Simulation summary

At the SevenNet-0 (machine-learned potential) level, ScInGa2S6 (space group R3, no. 146) shows a lowest zone-centre optic mode frequency (negative when imaginary) of 57.01 cm-1.

At the MACE-MPA-0 (machine-learned potential) level, In4GaP2As3 (space group Imm2, no. 44) (ε_biax = +1% in the (100) plane) shows an E_strained − E_unstrained of 1.838 meV per atom and a mean biaxial stress (tension positive) of 1.071 GPa.

At the r2SCAN+rVV10 level, Zn2InAlO5 (space group P6_3/mmc, no. 194) ((0001)-plane biaxial strain: +2%, cell clamped out of plane) shows an E_strained − E_unstrained of 10.75 meV per atom and a mean biaxial stress (tension positive) of 7.300 GPa.

According to revPBE, a freestanding sheet of Pt3Te2 has an electron work function of 3.8 eV.

At the GGA-PBEsol level, GaAlAsSb (space group R3m, no. 160) (ε_biax = -1.5% in the (0001) plane) shows a cell length a of 4.109 Å, a c of 20.64 Å, a density of 4.843 g/cm^3, an average distance from each atom to its closest neighbor of 2.493 Å, a shortest bond length from Al to its first coordination sphere of 2.492 Å and a longest Al–neighbour distance in the first coordination sphere of 2.667 Å.

According to GGA-PBE, Ti2CN (space group R-3m, no. 166) (ε_[1-100] = +1.5%, uniaxial) has a mean transverse strain ε_trans of -0.309 %.

At the GGA-PBE level, La3CoNi2 (space group Pnma, no. 62) shows an E_f of -0.2 eV/atom.

According to HSE06@PBE, SnGe3Si2N8 (space group Pm, no. 6) (ε_biax = -1.6% in the (001) plane) has a calculated smallest direct gap of 3.611 eV.

According to GGA-PBEsol, La5Sn3 (space group P6_3/mcm, no. 193) (ε_biax = +3% in the (10-10) plane) has a volume per atom of 34 A^3/atom.

According to PBE+D2, Cd2Sn2C3 (space group R3m, no. 160) has a calculated band gap Eg of 0.0 eV.

According to PBE+U, AgZnVF6 (space group P-31c, no. 163) has a magnetic moment of 0.2 μ_B/atom.

According to r²SCAN, hcp Ni (space group P6_3/mmc, no. 194) (ε_[1-100] = +1.6%, uniaxial) has a lowest zone-centre optic mode frequency (negative when imaginary) of 106.7 cm-1.

At the GGA-PBEsol level, ordered Zr0.25Ti0.75O2 (space group Pm, no. 6) shows a cell length a of 6.035 Å, a b-axis lattice constant of 3.790 Å, a c of 9.174 Å, a density of 2.871 g/cm^3, an average distance from each atom to its closest neighbor of 1.855 Å and a lattice parameter β (conventional cell) of 90.81 deg.

At the GGA-PBE level, ErS (space group F-43m, no. 216) (ε_biax = -1.5% in the (001) plane) shows a volume per atom of 30 A^3/atom. As measured, unstrained ErS (Fm-3m) has a volume of 20.15 Å³/atom (diffraction).

According to r²SCAN, InAlPSb (space group Pmm2, no. 25) ((010)-plane biaxial strain: +1.5%, cell clamped out of plane) has an E_strained − E_unstrained of 5.450 meV per atom and a mean biaxial stress (tension positive) of 2.080 GPa.

According to GGA-PBE, ZnCd3Se2Te2 (space group P3m1, no. 156) has a volume per atom of 31 A^3/atom.

According to MACE-MPA-0 (machine-learned potential), InBAsSb (space group Pmm2, no. 25) has an E_f of 0.2 eV/atom.

At the PET-OMat-S (machine-learned potential) level, TaWMo2P4 (space group Amm2) (+2% biaxial strain in the (001) plane) shows an E_strained − E_unstrained of 16.01 meV per atom and a mean biaxial stress (tension positive) of 8.270 GPa.

At the LDA level, AuBiTe2 (space group P3m1) (remark: doubtful: it includes the strain energy of another functional's geometry) shows an E_f of 0.1 eV/atom.

At the PET-OMat-S (machine-learned potential) level, CuZnS2 (space group P-4m2, no. 115) shows a volume per atom of 19 A^3/atom.

At the r²SCAN level, ZrTi2N3 (space group C2/m, no. 12) shows a shortest bond length from N to its first coordination sphere of 2.115 Å and a longest N–neighbour distance in the first coordination sphere of 2.271 Å.

At the r²SCAN level, FeSi-type RuSi (space group P213) shows a volume per atom of 13 A^3/atom.

At the GGA-PBEsol level, ordered Si0.5Ge2.5N4 (space group Pm, no. 6) (ε_biax = +3% in the (001) plane) shows a reciprocal of the direction-averaged inverse hole effective mass of 1.346 m0, an E_strained − E_unstrained of 23.06 meV per atom and a mean biaxial stress (tension positive) of 10.06 GPa.

At the PBE+D3(BJ) level, InVSe4 (space group P2/m) shows a magnetic moment of 0.1 μ_B/atom.